DFT results

Calculations on Al₃As₂Sb [#156] (at a pressure of 1 GPa) with r2SCAN yield an atomic volume of 25 A^3/atom.
With optB86b-vdW, we obtain for SnPtO4 [Cmmm] an atomic volume of 12 A^3/atom.
Calculations on InGeP [Cm] with optB88-vdW yield an electronic DOS in a window of about ±0.2 eV centered on the Fermi energy of 0.446 states/eV per atom and a Fermi velocity averaged over the Fermi surface of 9.655 10⁵ m/s.
Calculations on Cd₃STe₂ [#44] (ε_biax = -3% in the (001) plane, all other strains zero) with AM05 (remark: without LO-TO splitting) yield an ω_max(Γ) of 298 1/cm.
With TM, we obtain for rock salt titanium(IV) carbide an atomic volume of 10 A^3/atom. When it is measured, the volume is 10.13 Å³/atom (diffraction).
Calculations on BaCa₄Cd [#123] with HSEsol yield a K_0 of 18 GPa.
With PBEsol, we obtain for CaGe₄O₉ [#5] (ε_biax = -0.5% in the (010) plane) (remark: without LO-TO splitting) an ω_max(Γ) of 869 1/cm.
With vdW-DF2, we obtain for CoGeN₂ [#194] an elastic stiffness constant C33 of 356.3 GPa, an elastic stiffness constant C44 of 80.87 GPa, a ν_VRH of 0.278, an aggregate compressional wave velocity V_P of 6.462 km s⁻¹, an isotropic aggregate V_S of 3.582 km s⁻¹ and an elastic Debye temperature θ_D of 527.6 K.
With r2SCAN, we obtain for LaCoPoO₆ [#149] (ε_biax = +4.5% in the (0001) plane, all other strains zero) an average nearest-neighbor distance of 2.032 Å, a shortest La–X distance (X in the first shell) of 2.530 Å and a longest La–X distance (X = first-shell neighbor) of 2.530 Å.
With PET-OMat-S (machine-learned potential), we obtain for trilithium vanadate [#215] an atomic volume of 11 A^3/atom. When Li3VO4 (Pmn21) is measured, the volume is 10.65 Å³/atom (diffraction).
Calculations on Co₄PtAl₅ [#123] (shear strain of +3.38% between the [110] and [001] directions) with HSE06 (remark: without LO-TO splitting) yield an ω_max(Γ) of 445 1/cm.
With HSE06, we obtain for Pd₂P [#225] (at the lattice parameters of Cu₂P) an electronic DOS in a window of about ±0.2 eV centered on the Fermi energy of 0.452 states/eV per atom and a Fermi velocity averaged over the Fermi surface of 8.460 10⁵ m/s.
With r2SCAN, we obtain for MgCd2Ti3Ru3Ir3 [Imm2] an atomic volume of 15 A^3/atom.
Calculations on RuCd₂ [#123] with LDA yield a frequency of the lowest Γ-point optical mode (negative values denote imaginary frequencies) of 65.85 1/cm.
With TASK, we obtain for CuAl₃P₂Se₂ [#115] an electron effective mass m* of 0.41 m_e.
With PBEsol+DMFT, we obtain for Tl₂MnSnSe₄ [#121] (at the lattice parameters of Tl₂MnSnTe₄) a largest long-lived d-shell local moment in the paramagnetic state of 4.825 Bohr magnetons and a max. d-shell μ_inst of 4.843 Bohr magnetons.
With PBEsol, we obtain for Ca₃SrNb₂O₉ [#164] an atomic volume of 15 A^3/atom.
Calculations on alpha-cristobalite SiO2 [P41212] with non-SCC DFTB (tight binding) yield an atomic volume of 14 A^3/atom. Experiment gives it a volume of 14.40 Å³/atom (338 K, diffraction).
Calculations on HgTe [P42/mnm] (+1% biaxial strain in the (001) plane) with r2SCAN yield a total energy per atom referenced to zero strain of 1.131 meV per atom and a ⟨σ_∥⟩ (tension positive) of 0.483 GPa.
With SCAN+rVV10, we obtain for Ba₂Mg₃Ge [#166] a ΔH_f of -0.2 eV per atom.
Calculations on monoclinic indium(II) selenide with r2SCAN50 yield a calculated E_g of 3.8 eV. In the lab, InSe (R3m) shows a band gap of 1.26 eV (300 K, Photoluminescence).
Calculations on NiAs-type magnesium selenide [#194] with PBEsol yield an atomic volume of 20 A^3/atom.
With r2SCAN, we obtain for TlBiSe2 [R3m] (remark: without LO-TO splitting) an ω_max(Γ) of 152 1/cm.
With PET-OMAD-S (machine-learned potential), we obtain for Sn₅C [#187] an atomic volume of 28 A^3/atom.
Calculations on CeIr [#194] with PBEsol yield an electronic DOS in a window of about ±0.2 eV centered on the Fermi energy of 2.091 states/eV per atom, a Fermi velocity averaged over the Fermi surface of 1.423 10⁵ m/s, a modulus of rigidity (Hill average) of 32.58 GPa, an E_VRH of 90.11 GPa, an elastic stiffness constant C11 of 166.3 GPa and an elastic stiffness constant C12 of 117.0 GPa.
With PBEsol, we obtain for Zn₂TaN₃ [#36] a low-frequency dielectric constant of 13.
With PET-MAD-S 1.6 (machine-learned potential), we obtain for K₂SnHfSe₄ [#10] an atomic volume of 28 A^3/atom.
Calculations on strontium metasilicate [#221] (at a pressure of 15 GPa) with SG4 yield an atomic volume of 9 A^3/atom. When SrSiO3 (C2/c) at ambient pressure is measured, the volume is 14.87 Å³/atom (293 K, diffraction).
With MACE-MPA-0 (machine-learned potential), we obtain for Ca₂TlIO₆ [#146] a frequency of the lowest Γ-point optical mode (negative values denote imaginary frequencies) of 71.17 1/cm.
With mBEEF, we obtain for LiNbOsSn [F-43m] an atomic volume of 15 A^3/atom.
With PET-MAD-S 1.6 (machine-learned potential), we obtain for MoNb₆Pd [#139] an atomic volume of 17 A^3/atom.
With PBEsol, we obtain for SrAgZnSi₂ [#119] an in-plane ρλ product of 17.91 10⁻¹⁶ Ω m², a c-axis resistivity–mean free path product of 19.93 10⁻¹⁶ Ω m², a ν_VRH of 0.229, an aggregate compressional wave velocity V_P of 5.191 km s⁻¹, an isotropic aggregate V_S of 3.078 km s⁻¹ and an elastic Debye temperature θ_D of 380.7 K.